Pr6Mg23C (Fm-3m): calculated and measured properties

Volume
- calculated, r²SCAN: 25.06 Å³/atom
- expt.: 25.36 Å³/atom (298 K, diffraction)